Computed values

Experiment gives Fe4N (Pm-3m) a formation enthalpy of -2.5 kcal/mol, or -0.0217 eV/atom (298 K). We ran LDA on tetrairon mononitride (Fe4N) (Pm-3m) (remark: doubtful: it includes the strain energy of another functional's geometry) and found that its formation energy is -0.20 eV/atom.
In the lab, KNbO3 (orthorhombic perovskite, Amm2) shows a formation enthalpy of -1336 kJ/mol (powder, 298 K, oxide melt solution calorimetry with thermochemical cycle). We ran PBEsol on potassium metaniobate (KNbO3) (Pm-3m) and found that its formation energy is -2.64 eV/atom.
We ran PET-MAD-S 1.6 (machine-learned potential) on In2Al3NAs4 (R3m) and found that its formation energy is -0.37 eV/atom.
We ran PBE on Mo2TiReTe8 (Pmm2) (remark: doubtful: it includes the strain energy of another functional's geometry) and found that its formation energy is -0.17 eV/atom.
We ran PW91 on PbSb2Te4 (I-4m2) and found that its formation energy is -0.09 eV/atom.
When Ge4Si (C2/m) is calculated with AM05 (remark: doubtful: it includes the strain energy of another functional's geometry), the formation energy is 0.02 eV/atom.
When ZnIn2Se4 (I-4) is calculated with PBE, the formation energy is -0.60 eV/atom.
We ran PBE+D3(BJ) on InBAlAs3 (Cm) and found that its formation energy is -0.06 eV/atom.
We ran SCAN on Hf4S5TeSe2 (Cm) (remark: doubtful: it includes the strain energy of another functional's geometry) and found that its formation energy is -1.57 eV/atom.
When RuMoSi (P-62m) is calculated with PET-OMat-S (machine-learned potential), the formation energy is -0.35 eV/atom.
Experiment gives HfTiO4 (orthorhombic alpha-PbO2 type, disordered, Pbcn) a formation enthalpy of -2034 kJ/mol, or -3.513 eV/atom (powder, 298 K, oxide-melt solution calorimetry with tabulated oxide enthalpies). When hafnium titanate (HfTiO4) (P21) is calculated with PBE (remark: doubtful: it includes the strain energy of another functional's geometry), the formation energy is -3.27 eV/atom.
We ran AM05 on CuPbO2 (P4/mmm) and found that its formation energy is -0.79 eV/atom.